Simulation summary

| Crystal | Symmetry | Case | experiment | Theory | Result |
|---|---|---|---|---|---|
| (110)-oriented tetragonal MnFeCoPd surface | P4mm, no. 99 | 5.8 Å slab | - | DFT-r2SCAN | magnetization M 2.34 Bohr magnetons per atom |
| (10-10)-oriented rhombohedral SrAu6Si surface | R-3m, no. 166 | 3.9 Å slab | - | DFT-r2SCAN | E_surf 0.74 J/m^2 |
| (11-20)-oriented hexagonal Co3Zn surface | P-6m2, no. 187 | 3.8 Å slab | - | DFT-PBEsol | average DOS within approximately ±0.2 eV of the Fermi level 1.031 states/eV per atom; spin polarization near E_F -62.76 %; maximum local spin moment 1.893 μB |
| L12 Ni3Fe | Pm-3m | - | volume 11.14 Å³/atom (diffraction) | EAM (force field) | mean atomic volume 10.4 Å³/atom |
| monoclinic CoNi3Ge4 | Pm, no. 6 | neutral germanium vacancy defect (site 3 of 4), 32-atom host supercell, chemical potentials taken from the elemental phases | - | DFT-r2SCAN | formation enthalpy 2.57 eV |
| (010)-oriented orthorhombic HfTiNiSi3 surface | Amm2, no. 38 | 3.7 Å slab | - | DFT-r2SCAN | average DOS within approximately ±0.2 eV of the Fermi level 0.428 states/eV per atom; spin polarization near E_F -1.29 %; maximum local spin moment 1.104 μB |
| (110)-oriented delta-LiAlO2 surface | - | 5.5 Å slab | - | rigid-ion Morse (force field) | E_surf 2.39 J/m^2 |
| 4H-Ag | - | - | - | DFT-PBEsol | average DOS within approximately ±0.4 eV of the Fermi level 0.270 states/eV per atom |
| tetragonal KSb4F13 | I-4, no. 82 | neutral fluorine vacancy defect (site 3 of 4), calculated in a cell of 36 atoms | - | r2SCAN+D3(BJ)-ATM | M_tot per cell 1 μB; maximum local spin moment 0.137 μB |
| PdIn | Pm-3m | W substituting for In, 1 in 16 | - | BEEF-vdW | average DOS within approximately ±0.4 eV of the Fermi level 0.494 states/eV per atom |
| CaYSc2Se4 | P2/m | Sr substituting for Ca, 1 in 4 | - | DFT-PBEsol | average DOS within approximately ±0.4 eV of the Fermi level 0.492 states/eV per atom |
| (100)-oriented tetragonal Rb2RuCl5Br surface | I4mm, no. 107 | 10.6 Å slab | - | SevenNet-0 (machine-learned potential) | E_surf 0.07 J/m^2 |
| (100)-oriented tetragonal NaAlSe2 surface | I4/mcm, no. 140 | 3.8 Å slab | - | DFT-r2SCAN | E_vac − E_CBM 2.77 eV |
| Ba4Mg5Y | - | (110)-oriented film, thickness t ≈ 12 Å (ordered-cell indices), La substitution at the outermost Ba sites | - | DFT-r2SCAN | calculated bandgap 0.00 eV |
| (11-20)-oriented hexagonal ScZrSnC surface | P63mc, no. 186 | 8.3 Å slab | - | EV93 | work function Φ 2.91 eV |
| rhombohedral Ba8Pd3Cu | R-3m, no. 166 | nickel dopant on a palladium site, site fraction 1/6 | - | DFT-r2SCAN | substitution energy 1.64 eV |